When a lanthanum monovacancy (V_{La}) in H-LaBO3 is calculated with HSE06, the (−/3−) defect level above the top of the valence band is 1.54 eV and the (−/3−) defect level below the bottom of the conduction band is 4.72 eV.
When VS2 in P63mc is calculated with r²SCAN+rVV10, the formation enthalpy is -1.05 eV atom⁻¹.
When F on S's site in Cd4Te3S in Pmn21 is calculated with DD-RSH-CAM, the (+/−) defect level above the top of the valence band is 1.61 eV and the (+/−) defect level below the bottom of the conduction band is 0.45 eV.
As measured, CaNi2As2 (I4/mmm) has a band gap of 0 eV (a metal, no gap). When CaNi2As2 in I4/mmm is calculated with r²SCAN, the calculated bandgap is 0.00 eV.